Computed values

- Ba2BiAs5 in Cm: r2SCAN mean atomic volume 29.6 Å3/atom
- CsRhS₂ in C2/m, no. 12: r2SCAN mean atomic volume 22.4 Å3/atom
- Mg3CdS4 in P-43m: SCAN mean atomic volume 23.2 Å3/atom
- PdPt₃Ni₆ in Pm, no. 6: PBEsol mean atomic volume 12.4 Å3/atom
- Zr₂SeS in Imma, no. 74: GFN1-xTB (tight binding) (remark: doubtful: it relaxed to a cell whose proportions differ from the given one's by over 8%) mean atomic volume 20.9 Å3/atom
- CuCrO₄ in Cmcm, no. 63: PBEsol mean atomic volume 11.5 Å3/atom
- NaLa₂TlSe₄ in P2/m, no. 10: HSE06 mean atomic volume 30.9 Å3/atom
- MnAu2Ag6 in C2/m: PBEsol mean atomic volume 16.5 Å3/atom
- Al3In5O12 in Imm2: PBEsol mean atomic volume 11.7 Å3/atom
- BaAg₂Al in R3̄m, no. 166: MACE-MPA-0 (machine-learned potential) mean atomic volume 27.5 Å3/atom
- Np₂Pd₂In in P4/mbm, no. 127: r2SCAN (remark: not the ground state) mean atomic volume 23.0 Å3/atom
- CsAgBr2 in P4/nmm: PBEsol mean atomic volume 34.2 Å3/atom; vs lab value: CsAgBr2 (Cmcm): volume = 33.86 Å³/atom (diffraction)
- TiNb₄C₄ in I4/m, no. 87: vdW-DF3-opt1 mean atomic volume 12.1 Å3/atom
- PoSe3 in Im-3m: r2SCAN mean atomic volume 25.9 Å3/atom
- RbLiZnSe₂ in I4̄m2, no. 119: PET-OMAD-S (machine-learned potential) mean atomic volume 23.6 Å3/atom
- SrPt₂CuSi₂ in P3̄m1, no. 164: r2SCAN mean atomic volume 18.2 Å3/atom
- LaAgAl₄Ge₂ in R3̄m, no. 166: PBEsol mean atomic volume 20.5 Å3/atom
- AlIn2GaP3Sb in Pm: r2SCAN mean atomic volume 25.1 Å3/atom
- AgAu₃Hg₄SeS₃ in P1, no. 1: PET-MAD-S 1.6 (machine-learned potential) mean atomic volume 25.3 Å3/atom
- SrCF in C2/m, no. 12: SevenNet-0 (machine-learned potential) mean atomic volume 18.4 Å3/atom
- SrAgAlGa5 in P4mm: rMS-RPBEl mean atomic volume 20.7 Å3/atom
- Zr₄AsN₂S in P6̄m2, no. 187: PBEsol mean atomic volume 15.0 Å3/atom
- Hf₃TiIn in Cmcm, no. 63: MACE-MPA-0 (machine-learned potential) mean atomic volume 21.2 Å3/atom
- Sc3RuCo2Sn3 in P-62m: PBEsol mean atomic volume 17.3 Å3/atom
- YZr2Zn in P4mm: PET-OMat-S (machine-learned potential) mean atomic volume 23.0 Å3/atom
- Pb5SnSeS5 in Pm: r2SCAN mean atomic volume 26.9 Å3/atom
- Ni₈Zn₃Hg₃Ge₂ in Amm2, no. 38: PBEsol mean atomic volume 13.1 Å3/atom
- WIr₅Al₄ in P4/mmm, no. 123: r²SCAN+D3(BJ)-ATM mean atomic volume 13.6 Å3/atom
- HfZr2AuN in P4/mmm: HSE06 mean atomic volume 17.3 Å3/atom
- BaSb₂Al₂O₇ in R32, no. 155: HSE06 mean atomic volume 17.3 Å3/atom
- Rh4Pt5 in I4/mmm: r2SCAN mean atomic volume 14.6 Å3/atom
- PdRu6 in C2/m: r2SCAN mean atomic volume 13.7 Å3/atom